Simulation summary

formula	space group	system	method	V/N [Å3/atom]	experimental value
orthorhombic V2O5	No. 59	-	r²SCAN+D3(BJ)-ATM	12.5	volume 12.65 Å³/atom (diffraction)
Ga2Al2B3As7	No. 119	at a pressure of 2.5 GPa	PET-OMat-S (machine-learned potential)	18.7	-
TaTiSiGe	No. 6	-	DFT (PBEsol)	15.3	-
rock-salt LaTe	No. 225	under biaxial strain of +0.75% in the (110) plane	DFT (PBEsol)	32.9	unstrained LaTe (Fm-3m): volume 33.32 Å³/atom (diffraction)
Ba2TaSnO6	No. 123	under biaxial strain of -1.2% in the (100) plane	PET-OMat-S (machine-learned potential)	14.7	-
IrWO5	No. 38	under biaxial strain of -1.6% in the (001) plane	DFT (PBEsol)	12.7	-
Pt2Ir2SiGe3	No. 6	-	DFT (r2SCAN)	15.7	-
ordered Hf0.6Zr0.4N	No. 71	-3% uniaxial strain parallel to [010]	DFT (PBEsol)	11.3	-
Ba2SrMn2O6	I4/mmm	-	PBE+U	15.2	-
In2GaSb2As	No. 44	-	DFT (LDA)	30.0	-
Ba2Ag2PAs	No. 187	-	PBE+D3	27.1	-
KScSn2O6	No. 123	-	MACE-MPA-0 (machine-learned potential)	13.1	-
ordered Sn0.5Ge0.5Te	No. 123	-	DFT (PBE)	30.7	-
CuAu-ordered In0.5Ga0.5P	-	-	DFT (LDA)	22.2	-
Sc5FeSb9	No. 85	-	DFT (PBE)	23.9	-
Hf2ZrS6	No. 12	under biaxial strain of +0.5% in the (001) plane	PET-OMAD-S+D3(BJ) (machine-learned potential)	20.4	-